Computed values

formula; symmetry; case; theory; Mn⁴⁺ ²E emission energy [eV]
Sr4SnO6; R-3c; ion: Mn4+; a hybrid's calculation of manganese's light (HSE06 ΔSCF on r2SCAN+U's structure, scaled to measurement); 1.83